## ordered Ba0.5Sr0.5TiO3 (space group Fm-3m, no. 225)
B3LYP results
theoretical least direct gap: 3.54 eV
expt.: Ba0.5Sr0.5TiO3 (alloy, Pm-3m): smallest direct gap 3.96 eV (film, optical transmittance)

## Cs2 Ge3 S8 Zn1 (space group P2_1/c, no. 14), on the r2SCAN+rVV10 structure
G₀W₀@r2SCAN results
remark: it relaxed far from the starting structure
theoretical least direct gap: 4.01 eV